compound	symmetry	system	theory	computed bandgap energy [eV]	experiment
RuCoNi2Si8	R-3m	at 3 GPa	DFT-HSE06	0.00	-
Sr2CaMgCu4Sb4	C2/m	-0.5% biaxial strain in the (001) plane	DFT-HSE06	0.00	-
tungsten trioxide (WO3)	P6322	on the lattice of TeO3	DFT-HSE06	2.91	unstrained WO3 (phase not stated): band gap = 2.8 eV (orthorhombic)
Cs2LiSbCl6	Fm-3m	-	r2SCANh	3.83	-
In3AlGaP2As3	Pm	-2.4% uniaxial strain along [001]	SCAN+rVV10	0.63	-
SrCaN4	C2	at 4 GPa	DFT-HSE06	0.00	-
BaYCuS2Te	Cmcm	-	DFT-PBEsol	0.47	-
PdFeCl4	I-4	spins parallel	sX-LDA	2.14	-
Ta2ReS4Se2	P3m1	-	HSE06+D3(BJ)	0.00	-
spinel cadmium gallate	-	at 4 GPa	B1WC	3.26	CdGa2O4 (Fd-3m) at ambient pressure: band gap = 3.5 eV (powder, diffuse reflectance)
Li2InGaSe2Te2	C2	-	rVV10	1.58	-
VGaF3	Pm-3m	+1% biaxial strain in the (001) plane	DFT-HSE06	1.83	-